Benchmark for hexagonal MnNiGa (P63/mmc)

Bulk modulus: calculated: DFT-r2SCAN 139 GPa | expt.: 93.7 GPa (hexagonal, low-pressure, 300 K, synchrotron powder XRD in diamond anvil cell)